Calculated properties

At the VASP (HSE06 on PBE+U geometries) level, the Na–O pair in the 4 nm Ga21In15N36 layer shows a defect level (VBM = 0) of 0.8795 eV, a capture barrier for electrons of 0.136 eV, a log10 of the Shockley–Read–Hall lifetime of -8.16 s and a log₁₀ of the internal quantum efficiency at a current density of 10 A/cm² of -0.348 %.
At the r2SCAN level, AcPdGaSi2 [I4mm, #107] shows a net magnetic moment μ of 0.00 μB per atom.
At the r2SCAN level, the (101) surface of LaPtP [I41md] shows a surface energy σ of 1.31 J/m².
According to r2SCAN, KBaAg5Al5 [Amm2, #38] has a formation energy of -0.20 eV/atom.
According to HSE06, cesium strontium bromide [Pnma, #62] has a computed smallest valence-to-conduction band separation at the same k-point of 5.88 eV.
At the r2SCAN+rVV10 level, ordered InGa0.5Al0.5O3 [P-6m2, #187] shows a cell volume per atom of 11.1 Å3/atom.
According to PBE, the (20-21) surface of LiBa2Si3 [P6/mmm, #191] has a surface energy σ of 0.63 J/m².
According to r2SCAN, SrCeN2 [R-3m, #166] has a cell volume per atom of 17.1 Å3/atom. As measured, it has a volume of 17.00 Å³/atom (diffraction).
According to VASP (PBEsol with hybrid band edges), SnSe with 10^18.5 thallium dopant atoms per cubic centimetre, synthesized at 360 °C with the anion share set to 1 has a base-10 logarithm of the hole concentration per cm³ of 18.61, a log10 of the compensating charge concentration in cm⁻³ of 12.1, a log₁₀ solid solubility (cm⁻³) of 20.16 and a supersaturation in energy terms of -0.453 eV.
According to PBE, the (311) surface of fcc copper has a work function of 4.46 eV. Experiment gives it a work function of 4.42 eV ((311) face).
At the r2SCAN level, an interstitial hydrogen atom (H_i) in LaIr3B2 [P6/mmm, #191] shows a binding energy (BE) of one additional H atom of -0.76 eV, a V(host + one H atom) − V(host) of 4.4 Å3 and a ΔM_tot of the cell on adding one H atom of 0.00 Bohr magnetons.
At the r2SCAN level, an interstitial hydrogen atom (H_i) in NbCu4Al8 [I4/mmm, #139] shows a binding energy (BE) of one additional H atom of -0.76 eV, a V(host + one H atom) − V(host) of 3.0 Å3 and a ΔM_tot of the cell on adding one H atom of 0.00 Bohr magnetons.
According to r2SCAN, La2Ni2Si [I4/mmm, #139] has a cell volume per atom of 21.3 Å3/atom.
According to r2SCAN, Rb2Sn2O3 [C2/m, #12] has a formation energy of -1.57 eV/atom.
At the the study of a defect (r2SCAN+rVV10, against HSE06's band edges) level, an interstitial hydrogen atom (H_i) in BeAl2S4 [Fd-3m, #227] shows an E_f(defect) at E_F = (E_V + E_C)/2 for the most favorable chemical potentials of 1.77 eV.
According to r2SCAN, C15 Laves phase BaRh2 has a formation energy of -0.15 eV/atom.